DFT results

We ran DFT (PBE) on L12 ScAl3 and found that its ΔHf is -0.46 eV per atom. In the lab, it shows a formation enthalpy of -0.451 eV/atom (L12 ordered cubic, 300 K).

When Tl2Te3 [Cc] is calculated with hybrid DFT (HSE06), the atomic volume is 37.0 Å³/atom. When it is measured, the volume is 32.91 Å³/atom (diffraction).

We ran G0W0 from HSE06 on chalcopyrite MnGeP2 (on the r2SCAN structure) and found that its calculated energy band gap is 2.02 eV.

We ran r²SCAN+rVV10 on IrSi3 [P63mc, #186] and found that its unit-cell edge length a is 4.723 Å and its unit cell dimension c is 6.352 Å. In experiments on it, a = 4.351, c = 6.622 Å (diffraction).